DFT results

| crystal | space group | case | functional | remark | result | lab value |
|---|---|---|---|---|---|---|
| ordered Ga₀.₈Al₀.₂Sb | I4̄m2 | - | r2SCAN | without LO-TO splitting | ω_max(Γ) 334 1/cm | - |
| PtCuAg₂ | P4mm | - | r2SCAN | - | density of states N(E) averaged over approximately EF ± 0.2 eV 0.326 states/eV per atom; mean magnitude of the group velocity on the Fermi surface 8.957 10⁵ m/s; directionally averaged bare plasma frequency 6.924 eV; unscreened plasma energy in the basal plane 7.143 eV; intraband plasma frequency ωp (E ∥ c) 6.465 eV; product of resistivity and electron mean free path, averaged over directions 9.795 10⁻¹⁶ Ω m² | - |
| B20 CoSi | P213 | -1.5% uniaxial strain along [111] | r2SCAN | - | strain energy 2.632 meV per atom; σ (uniaxial, tension positive) -5.395 GPa | - |
| Rb₂ZnSe₂ | Ibam | - | MACE-MPA-0+D3(BJ) (machine-learned potential) | - | shear modulus (VRH average) 7.09 GPa; E_VRH 19.28 GPa; highest Γ-point phonon frequency of the simulation cell 212.1 1/cm; isotropic Poisson ratio (VRH) 0.359; longitudinal acoustic velocity (polycrystalline average) 2.779 km s⁻¹; polycrystalline transverse sound velocity 1.302 km s⁻¹ | - |
| Rb₂InBiI₆ | R3 | - | PBEsol | - | stiffness matrix element C13 11.23 GPa; stiffness matrix element C33 12.78 GPa; stiffness matrix element C44 7.82 GPa; isotropic Poisson ratio (VRH) 0.351; longitudinal acoustic velocity (polycrystalline average) 2.051 km s⁻¹; polycrystalline transverse sound velocity 0.982 km s⁻¹ | - |
| PtRh | R3̄m | - | PBEsol | - | density of states N(E) averaged over approximately EF ± 0.4 eV 1.543 states/eV per atom; highest Γ-point phonon frequency of the simulation cell 232.8 1/cm | - |
| Ag3TiAl4 | P4/mmm | on the lattice of Ag3CoAl4 | optB86b-vdW+SOC | - | density of states N(E) averaged over approximately EF ± 0.2 eV 0.310 states/eV per atom | - |
| WN₂ | P6₄22 | - | r2SCAN | - | average volume per atom 20.7 Å3/atom | WN2 (R-3m): volume 13.18 Å³/atom (diffraction) |
| ordered In₀.₂Ga₀.₄Al₀.₄As | Imm2 | - | HSE06 | - | calculated band gap 1.65 eV | - |
| In₃NbTe₂ | I4/mmm | - | PBEsol | - | lowest optical-branch frequency at the BZ center (negative for an imaginary mode) -48.90 1/cm | - |
| cubic CaZrF6 | Fm-3m | - | PET-MAD-S 1.6 (machine-learned potential) | - | enthalpy of formation -4.13 eV/atom | - |
| PtCdF₆ | R3̄ | - | r2SCAN | - | average volume per atom 13.8 Å3/atom | volume 13.82 Å³/atom (diffraction) |
| CdTe | P42/mnm | - | DD-r²SCANH | - | calculated minimum direct band gap 2.018 eV | CdTe (β, F-43m): band gap 1.44 eV (300 K) |
| Y₂Pt₃AuAl₂ | P3m1 | - | PET-OMat-S (machine-learned potential) | - | lowest optical-branch frequency at the BZ center (negative for an imaginary mode) 61.96 1/cm | - |
| HfZr₂Ru₃ | P4/mmm | - | AM05 | - | density of states N(E) averaged over approximately EF ± 0.2 eV 0.285 states/eV per atom | - |
| TiMo₃ | Immm | - | HSE06 | - | calculated band gap 0.00 eV | - |